Calculated properties

With GFN1-xTB (tight binding), we obtain for ordered Si0.25Ge0.75 (P-4m2, #115) a volume of 23.7 Å³/atom.
With PET-OMat-S (machine-learned potential), we obtain for Fe2Te3Se (Pm) a volume of 20.1 Å³/atom.
Calculations on PdNiSi2 (Pmn21, #31) with PET-OMat-S (machine-learned potential) yield a volume of 13.6 Å³/atom.
With PET-MAD-S 1.6 (machine-learned potential), we obtain for CuHf (Pm-3m, #221) a volume of 16.7 Å³/atom.
Calculations on B1 CdS with MACE-MPA-0 (machine-learned potential) yield a volume of 20.9 Å³/atom. Measurements on CdS (F-43m) find a volume of 24.81 Å³/atom (diffraction).
With PBEsol+D3, we obtain for ordered HgSe0.8Te0.2 (I-4m2, #119) a volume of 29.9 Å³/atom.
With GGA-PBEsol, we obtain for ScPtBi (F-43m) a volume of 22.3 Å³/atom.
With PBE+D3(BJ), we obtain for Bi2Sb2SeTe5 (P2/m, #10) a volume of 31.9 Å³/atom.
With BLYP+D3(BJ)+SOC, we obtain for zinc-blende CdSe (F-43m, #216) a volume of 28.6 Å³/atom. Experimentally, CdSe (P63mc) has a volume of 28.05 Å³/atom (diffraction).
Calculations on Mn2TiB6 (R-3m, #166) with r²SCAN+rVV10 (remark: doubtful) yield a volume of 8.2 Å³/atom.
Calculations on NiPt2Pd3Ge3 (Pm, #6) with r²SCAN yield a volume of 14.7 Å³/atom.
Calculations on Cd2ZnS3 (P3m1) with MACE-MPA-0 (machine-learned potential) yield a volume of 24.2 Å³/atom.
Calculations on LaYTa2O8 (Cm) with GGA-PBE yield a volume of 16.1 Å³/atom.
With GGA-PBE, we obtain for NdN (Fm-3m) a volume of 16.6 Å³/atom. In experiments on it, the volume is 17.08 Å³/atom (diffraction).
Calculations on NbP (I41md) with MACE-MPA-0+D3(BJ) (machine-learned potential) yield a volume of 15.1 Å³/atom.
With GGA-PBE, we obtain for NiAs-type CrSe (P63/mmc, #194) (remark: not the ground state) a volume of 18.8 Å³/atom. In the lab, CrSe (P63/mmc) shows a volume of 17.97 Å³/atom (diffraction).
With GGA-PBE, we obtain for Al2CuIr (Cmme, #67) a volume of 13.6 Å³/atom.
Calculations on GaIn3PSb3 (Amm2, #38) with MACE-MPA-0 (machine-learned potential) yield a volume of 32.3 Å³/atom.
With r²SCAN+rVV10, we obtain for GaBiO3 (R3c, #161) a volume of 11.9 Å³/atom.
Calculations on TaYBr8 (P2, #3) with PBE+D3(BJ) yield a volume of 32.5 Å³/atom.
Calculations on NbTiBa2S6 (P-3m1, #164) with GGA-PBEsol yield a volume of 22.2 Å³/atom.
With PET-OMat-S (machine-learned potential), we obtain for CdZnMg5Se7 (Imm2, #44) a volume of 21.2 Å³/atom.
With GGA-PBEsol, we obtain for diamond (C) a volume of 5.6 Å³/atom. In experiments on C (Fd-3m), the volume is 5.67 Å³/atom (diffraction).
Calculations on Ir2P (Fm-3m, #225) with PET-OMAD-S (machine-learned potential) yield a volume of 14.1 Å³/atom. When it is measured, the volume is 14.19 Å³/atom (diffraction).